Computed values

At the r²SCAN level, sodium titanium disulfide (NaTiS2) (space group P-3m1) (at 15 GPa) shows an a-axis length of 3.330 Å, a unit cell dimension c of 6.438 Å, a density ρ of 3.624 g cm⁻³, a ⟨dNN⟩ of 2.456 Å, a minimum first-shell coordination distance d_min of Ti of 2.401 Å and a longest Ti bond length in the first coordination shell of 2.401 Å.

According to r²SCAN, SnGe2SiSe8 (space group P-4) (-1% biaxial strain in the (100) plane) has an E_strained − E_unstrained of 1.019 meV per atom and a half-trace of the in-plane stress tensor (compression negative) of -0.516 GPa.

According to r²SCAN, TiWMn4 (space group F-43m) has an a-axis length of 6.649 Å, a density ρ of 10.20 g cm⁻³ and a ⟨dNN⟩ of 2.473 Å.

According to GGA-PBEsol, Y4PdCu2Zn (space group R-3m) has a bulk modulus B0 of 80 GPa.

According to PET-OMat-S (machine-learned potential), EuGe3 (space group P63/mmc) has a volume per atom of 22.0 Å^3/atom.

At the r²SCAN level, TiSi3O8 (space group P2/m) (+1.5% biaxial strain in the (001) plane) shows a computed bandgap energy of 1.60 eV.

According to PET-OMat-S (machine-learned potential), BeGa2Te4 (space group I-4) (+1% biaxial strain in the (001) plane) has a volume per atom of 29.8 Å^3/atom.

According to MS2, YZnAl (space group P63/mmc) (remark: doubtful: the average over energy may be far from the value at the Fermi level itself, and can even change the other way) has a density of states N(E) averaged over approximately EF ± 0.2 eV of 0.560 states/eV per atom.

At the MACE-MPA-0 (machine-learned potential) level, IrCo2 (space group P-3m1) shows a Voigt–Reuss–Hill shear modulus of 137.0 GPa, an E_VRH of 349.1 GPa, a single-crystal elastic constant C11 of 492.2 GPa, a single-crystal elastic constant C12 of 178.4 GPa, a single-crystal elastic constant C13 of 135.6 GPa and a single-crystal elastic constant C33 of 444.8 GPa.

At the r²SCAN level, potassium chloride (KCl) shows a Voigt–Reuss–Hill shear modulus of 10.54 GPa, an E_VRH of 26.78 GPa, a single-crystal elastic constant C11 of 46.85 GPa, a single-crystal elastic constant C12 of 5.83 GPa and a single-crystal elastic constant C44 of 6.51 GPa. When it is measured, the shear modulus is 9.47 GPa (300 K), the Young's modulus is 24 GPa (298 K, forged single crystal), the C11 is 40.69 GPa (cubic, single crystal, 298 K), the C12 is 6.98 GPa (B1, single crystal, 298 K, adiabatic) and the C44 is 6.6 GPa (NaCl structure, at very low temperature).

According to N12, In2Al2PSb3 (space group P-4m2) has a bulk modulus B0 of 54 GPa.

At the GGA-PBEsol level, magnesium orthosilicate (Mg2SiO4) (space group Cmc21) shows a CBM effective mass of 0.37 m0.

According to r²SCAN, AgMnF3 (space group Pm-3m) (on the lattice of AgZnF3) has a computed bandgap energy of 0.00 eV.

According to PET-OMat-S (machine-learned potential), CsNa2Bi (space group R-3m) has a volume per atom of 43.0 Å^3/atom.

At the PET-OMat-S+D3(BJ) (machine-learned potential) level, C6H3Cl2NO2 (space group P21/m) (at 2 GPa) shows a volume per atom of 11.2 Å^3/atom. When C6H3Cl2NO2 (P21/m) at ambient pressure is measured, the volume is 13.26 Å³/atom (293 K, diffraction).

According to GGA-PBEsol, manganese telluride (MnTe) (space group P63/mmc) (remark: doubtful) has an a-axis length of 3.971 Å, a unit cell dimension c of 6.189 Å and a ⟨dNN⟩ of 2.766 Å. In the lab, it shows a = 4.132, c = 6.712 Å (NiAs type).

At the r²SCAN+D3(BJ)-ATM level, C10H6Br2AgI4N2 (space group P-1) (at 3 GPa) shows a volume per atom of 15.6 Å^3/atom.

At the r²SCAN level, MnCrF6 (space group R-3) (on the lattice of CdCrF6) shows a density of states N(E) averaged over approximately EF ± 0.2 eV of 0.618 states/eV per atom, a spin polarisation in the vicinity of the Fermi level of 100 % and a maximum local spin moment of 3.607 Bohr magnetons.

At the PBEsol+D3(BJ) level, Li12As2BiP (space group Imm2) (-1.2% uniaxial strain along [010]) (remark: doubtful: the gap is so narrow that the bands may be inverted) shows a directionally averaged hole effective mass (harmonic mean) of 0.389 m0.

According to Hartree-Fock, Cu2GaAlSe4 (space group Aem2) (remark: doubtful: it includes the strain energy of another functional's geometry) has an E − E(I-42m ordering) of 31.65 meV per atom.

According to HSE06+BSE, pyrite-type SiN2 (-2.4% biaxial strain in the (001) plane) has an index of refraction n at a wavelength of 589 nm accounting for electron-hole attraction of 2.281.

At the LAK level, HfZrO6 (space group Pm) (remark: doubtful) shows a CBM effective mass of 0.98 m0.

According to r²SCAN, TiRhAgAl (space group I-4m2) has a density of states N(E) averaged over approximately EF ± 0.2 eV of 0.802 states/eV per atom and an average Fermi velocity of 2.684 10⁵ m/s.

According to HSE, CaY3Al8 (space group R3m) has a density of states N(E) averaged over approximately EF ± 0.4 eV of 0.423 states/eV per atom.

According to HSE, Mn2Au5Si (space group Pbam) has a computed bandgap energy of 0.00 eV.

At the r²SCAN level, MgHgZn3Se5 (space group Imm2) shows an enthalpy of formation of -0.83 eV per atom.

According to r²SCAN, RuRhNiAg (space group Cmm2) has a density of states N(E) averaged over approximately EF ± 0.2 eV of 1.302 states/eV per atom and an average Fermi velocity of 2.851 10⁵ m/s.

At the r²SCAN level, LuBiO3 (space group R3c) shows a Voigt–Reuss–Hill shear modulus of 31.11 GPa, an E_VRH of 79.36 GPa, a single-crystal elastic constant C11 of 131.9 GPa, a single-crystal elastic constant C12 of 63.35 GPa, a single-crystal elastic constant C13 of 19.92 GPa and a single-crystal elastic constant C33 of 87.27 GPa.

According to GGA-PBEsol, FrLi3S2 (space group P-3m1) has a ΘD (elastic) of 130.4 K.

At the HSE12s level, MnTiF6 (space group P-1) (-3% biaxial strain in the (010) plane) shows a computed bandgap energy of 4.15 eV.

At the vdW-DF-cx level, lead carbonate (PbCO3) (space group R32) (on the lattice of BaCO3) shows a computed bandgap energy of 2.87 eV. Experimentally, unstrained PbCO3 (Pnma) has a band gap of 4.4 eV.

According to r²SCAN+SOC, Sr2FeTaO6 (space group P4/mmm) (+3% biaxial strain in the (001) plane) has a density of states N(E) averaged over approximately EF ± 0.2 eV of 0.103 states/eV per atom, a maximum local spin moment of 4.108 Bohr magnetons and a maximum magnitude of the site-projected orbital moment of 0.023 Bohr magnetons.